Computed values

Q: What does r2SCAN give for the (010) surface of GeC5Si2 (Cm) (6.0 Å film)?
A: The ionization potential is 5.3 eV.

Task: estimate the PBEsol result for the (110) surface of Zn3SO2 (Cmc21) (5.1 Å film).
Answer: ionization potential 6.3 eV

Task: estimate the HSE06@PBE result for an atomically thin sheet of IrBr₃ (C2/m, monoclinic) (2-layer).
Answer: ionization potential 6.5 eV

Task: estimate the PBE result for the (11-20) surface of MgZnSe2 (P3m1) (10.4 Å film).
Answer: ionization potential 5.9 eV

Task: estimate the PBE result for a (100)-oriented GaAl₄As₅ surface (Imm2, orthorhombic) (8.0 Å slab).
Answer: ionization potential 5.3 eV

Task: estimate the HSE06 result for substitutional vanadium on the Mo site in a sheet of WMoS₄ (25% V-doped, at an in-plane biaxial strain of +2%).
Answer: ionization potential 6.3 eV

As measured, AlAs (F-43m) has an ionisation energy of 6 eV.
Task: estimate the r²SCAN+D3(BJ) result for the (11-20) surface of wurtzite AlAs (P63mc) (6.0 Å film).
Answer: ionization potential 5.7 eV

Measurements on SnS (Pnma) find an ionisation energy of 4.71 eV (single crystal, 300 K, XPS).
Task: estimate the PBEsol result for a (010)-oriented orthorhombic SnS surface (Pnma, orthorhombic) (10.1 Å slab) (remark: doubtful: this method may have relaxed the cell to another structure than the given one).
Answer: ionization potential 5.0 eV

Q: What does r2SCAN give for the (110) surface of zinc-blende SiGe (F-43m) (9.8 Å film, hydrogen-capped)?
A: The ionization potential is 4.6 eV.

Task: estimate the PBE result for the (001) surface of YGaO3 (C2/m) (6.0 Å film).
Answer: ionization potential 6.4 eV

Task: estimate the PBE+D3 result for an atomically thin sheet of Sb₄Se₃S₃ (Pmn2₁, orthorhombic) (1 monolayer) (remark: doubtful).
Answer: ionization potential 5.3 eV

Q: What does PBEsol give for a (010)-oriented SnSiO₄ surface (Cmmm, orthorhombic) (9.7 Å slab)?
A: The ionization potential is 7.0 eV.

Task: estimate the PBE result for a (112̄0)-oriented BaAg₂S₂ surface (P3̄m1, trigonal) (8.8 Å slab).
Answer: ionization potential 4.1 eV

Q: What does HSE06@PBE give for a (110)-oriented Na₂PS₃ surface (C2/m, monoclinic) (16.7 Å slab)?
A: The ionization potential is 5.7 eV.

Q: What does r²SCAN+D3(BJ) give for a sheet of GeS2 (P42/nmc) (1 layer)?
A: The ionization potential is 5.9 eV.

Experiment gives GaS (P63/mmc) an ionisation energy of 6.5 eV (ultraviolet photoemission in ultrahigh vacuum).
Task: estimate the HSE06@PBE result for an atomically thin sheet of β-GaS (P6₃/mmc, hexagonal) (1 monolayer).
Answer: ionization potential 6.8 eV

Task: estimate the LDA result for a (100)-oriented HfO₂ surface (P4₂/nmc, tetragonal) (14.1 Å slab).
Answer: ionization potential 6.0 eV

Q: What does PBE give for a (112̄0)-oriented SnSi₂Ge₃ surface (P3m1, trigonal) (6.1-Å-thick slab passivated with hydrogen)?
A: The ionization potential is 4.6 eV.

Task: estimate the MS2 result for a (110)-oriented antifluorite Na₂Se surface (19.3 Å slab).
Answer: ionization potential 4.7 eV

As measured, SiO2 (amorphous) has an ionisation energy of 9.4 eV.
Q: What does PBEsol give for a (0001)-oriented α-quartz SiO₂ surface (P3₂21, trigonal) (9.1 Å slab)?
A: The ionization potential is 8.4 eV.

In experiments on Sb2Se3 (orthorhombic, Pbnm setting, Pnma), the ionisation energy is 5.13 eV ((100) face, XPS valence band edge and secondary electron cut-off).
Task: estimate the PBE+D3(BJ) result for an atomically thin sheet of rhombohedral Sb₂Se₃ (3-layer).
Answer: ionization potential 5.1 eV

Task: estimate the PBEsol result for an atomically thin sheet of ZrSe₃.
Answer: ionization potential 5.3 eV

Q: What does r²SCAN+D4 give for an atomically thin sheet of MgSbSe₃ (R3̄, rhombohedral) (3-layer)?
A: The ionization potential is 6.2 eV.

Q: What does PBE give for the (11-20) surface of BaHfN2 (R3m) (9.1 Å film)?
A: The ionization potential is 2.9 eV.

Task: estimate the WC result for a (112̄0)-oriented Ga₃PAsSb surface (P3m1, trigonal) (4.1 Å slab).
Answer: ionization potential 5.3 eV

Q: What does PBE give for an atomically thin sheet of MoWS₂Te₂ (remark: doubtful)?
A: The ionization potential is 5.8 eV.

Task: estimate the PBE result for a (010)-oriented La₃LuO₆ surface (Cm, monoclinic) (7.7 Å slab).
Answer: ionization potential 4.0 eV

Task: estimate the PBE result for a neutral V vacancy in a sheet of ZrV2O6H2 (33-atom cell) (remark: doubtful).
Answer: ionization potential 6.2 eV

Q: What does LDA give for an atomically thin sheet of bismuthinite (Bi₂S₃) (2-layer)?
A: The ionization potential is 5.9 eV.

Q: What does PBE give for the (010) surface of GaAl2P3 (Cc) (5.8 Å film)?
A: The ionization potential is 5.6 eV.

Task: estimate the PBE+D3(BJ) result for an atomically thin sheet of BiSb₅Te₉ (Cm, monoclinic) (1 monolayer).
Answer: ionization potential 5.0 eV

Task: estimate the HSE06@PBE result for a (0001)-oriented Al₂O₃ surface (P3₁21, trigonal) (8.3 Å slab).
Answer: ionization potential 8.4 eV